{"formula": "BaSr₃Pd", "sg": "Cmc2₁, orthorhombic", "xc": "DFT (r2SCAN)", "remark": "doubtful: it includes the strain energy of another functional's geometry", "enthalpy of formation [eV per atom]": -0.29}
{"formula": "KNaTa2O6", "sg": "Fm-3m", "case": "Sr substituting for K, 1 in 4", "xc": "DFT (r2SCAN)", "remark": "doubtful", "energy of substitution [eV]": -2.04}
{"formula": "Ga2Te5", "sg": "I4/m", "xc": "hybrid DFT (HSE06)", "theoretical direct band gap [eV]": 1.653, "measured": "Ga2Te5 (I4/m): smallest direct gap 1.36 eV (film, optical absorption corrected for scattering)"}
{"formula": "Ba₂MgAl₃Ge₄", "sg": "P4̄m2, tetragonal", "xc": "BLYP", "D(E) averaged from about 0.4 eV below to about 0.4 eV above E_F [states/eV per atom]": 0.284}
{"formula": "gadolinium digermanate (Gd₂Ge₂O₇)", "sg": "C2/m, monoclinic", "xc": "SCAN+rVV10", "maximum atom-resolved spin moment [Bohr magnetons]": 6.833}
{"formula": "elemental iodine (I)", "sg": "Cmcm, orthorhombic", "case": "selenium on a lattice site (site 2 of 2), 1 out of 32", "xc": "r2SCAN+D3(BJ)", "net spin magnetisation per cell [Bohr magnetons]": 1, "maximum atom-resolved spin moment [Bohr magnetons]": 0.350}
{"formula": "La₅Ag₂Sb", "sg": "I4/mcm, tetragonal", "case": "copper replacing silver, 1 out of 8", "xc": "vdW-DF2", "D(E) averaged from about 0.4 eV below to about 0.4 eV above E_F [states/eV per atom]": 1.355}
{"formula": "Ti₄MoIr₃", "sg": "I4/mmm, tetragonal", "xc": "PET-OMAD-S (machine-learned potential)", "enthalpy of formation [eV per atom]": -0.78}
{"formula": "Nb₂Tl₅S₄Cl₉", "sg": "Immm, orthorhombic", "case": "cadmium replacing thallium (6-fold site), 1 out of 10", "xc": "hybrid DFT (HSE06)", "remark": "doubtful", "net spin magnetisation per cell [Bohr magnetons]": 1}
{"formula": "LaCuZnGa₂", "sg": "I4̄m2, tetragonal", "case": "neutral gallium-site vacancy, 25 atoms per supercell, pure elements as reference", "xc": "BEEF-vdW", "remark": "doubtful: it includes the strain energy of another functional's geometry", "E_f [eV]": 1.52}
{"formula": "Mo₂Al (101̄1) surface", "sg": "P3̄m1, trigonal", "case": "11.0 Å slab", "xc": "HSE12s", "work function φ [eV]": 3.85}
{"formula": "BaGaSbF (100) surface", "sg": "P4/nmm, tetragonal", "case": "7.2 Å slab", "xc": "r2SCAN+D3(BJ)-ATM+SOC", "theoretical band-gap energy [eV]": 0.00}
{"formula": "orthorhombic silicon(IV) sulfide", "sg": "Ibam, orthorhombic", "xc": "M06-SX", "theoretical largest energy gap near the Fermi level [eV]": 4.464, "theoretical energy separation between the highest filled and lowest empty states [eV]": 4.464}
{"formula": "P4N6O", "sg": "Pnnm", "case": "(010) surface, 6.9 Å film", "xc": "DFT (r2SCAN)", "theoretical direct band gap [eV]": 3.003}
{"formula": "In₂NAs (110) surface", "sg": "Pmc2₁, orthorhombic", "case": "10.1 Å slab", "xc": "hybrid DFT (HSE06)", "electron affinity (EA) [eV]": 4.41}
{"formula": "BaCaMnTe₃", "sg": "Cmcm, orthorhombic", "xc": "r2SCAN+rVV10", "remark": "not the ground state", "maximum atom-resolved spin moment [Bohr magnetons]": 4.457}